Computed values

## MgCu2-type YPt₂
DFT (PBE) results
V/N: 19 Å^3/atom
measured: volume = 18.22 Å³/atom (diffraction)

## ThCo2GaGe (P4/nmm)
r2SCAN meta-GGA results
V/N: 17 Å^3/atom